Simulation summary

## rock-salt lanthanum nitride (Fm-3m), +3% biaxial strain in the (001) plane
MACE-MPA-0 (machine-learned potential) results
volume per atom: 19.3 Å³ per atom
experiment: unstrained LaN (Fm-3m): volume 18.30 Å³/atom (diffraction)

## LiNbO3-type nickel titanate, -1% biaxial strain in the (0001) plane
r2SCAN results
volume per atom: 9.9 Å³ per atom
experiment: unstrained NiTiO3 (R-3): volume 10.11 Å³/atom (diffraction)

## ordered In0.5Al0.5As0.75Sb0.25 (R3m)
PBEsol results
volume per atom: 27.0 Å³ per atom

## Ruddlesden-Popper Sr2ZrO4, -0.8% uniaxial strain along [001]
rigid-ion Morse (force field) results
volume per atom: 15.8 Å³ per atom

## CdZn2S3 (P3m1), -1.6% biaxial strain in the (0001) plane
PBEsol results
volume per atom: 20.6 Å³ per atom

## ordered Mg0.4Zn0.6O (Imm2)
PBEsol results
volume per atom: 11.8 Å³ per atom

## Hf3SnO8 (P-4m2), at 6 GPa
r2SCAN results
volume per atom: 10.8 Å³ per atom

## lonsdaleite (carbon)
PET-OMAD-S (machine-learned potential) results
volume per atom: 5.6 Å³ per atom
experiment: volume 5.56 Å³/atom (diffraction)

## CaTlScN2 (R3m)
PBEsol results
volume per atom: 15.6 Å³ per atom

## Cs2LiYCl6 (P4/mmm), P4/mmm order with 33% unlike pairs
PET-MAD-S 1.6 (machine-learned potential) results
volume per atom: 30.6 Å³ per atom
experiment: Cs2LiYCl6 (Fm-3m): volume 28.82 Å³/atom (diffraction)

## ordered In0.5Al1.5O3 (Cm), -1% biaxial strain in the (001) plane
SevenNet-0 (machine-learned potential) results
volume per atom: 10.7 Å³ per atom

## CoPd (R-3m), -0.75% biaxial strain in the (10-10) plane
MACE-MPA-0 (machine-learned potential) results
volume per atom: 13.3 Å³ per atom

## alpha-silicon nitride, at 1.5 GPa
GFN1-xTB (tight binding) results
volume per atom: 11.3 Å³ per atom
experiment: Si3N4 (P31c) at ambient pressure: volume 10.49 Å³/atom (diffraction)

## FeCoB (Fmmm), -0.8% biaxial strain in the (100) plane
MACE-MPA-0 (machine-learned potential) results
volume per atom: 8.8 Å³ per atom

## ordered ZrTa0.5Nb0.5N2 (P-6m2), -0.75% biaxial strain in the (11-20) plane
PBE results
volume per atom: 11.3 Å³ per atom

## HfSi3C2Ge2 (P3m1)
rev-vdW-DF2 results
volume per atom: 15.4 Å³ per atom